According to PBE, fcc cobalt metal has a cell volume per atom of 10.9 Å³/atom. In experiments on it, the volume is 11.13 Å³/atom (diffraction).
At the Stillinger-Weber (force field) level, Cd4S3Te (Amm2) shows a cell volume per atom of 26.9 Å³/atom.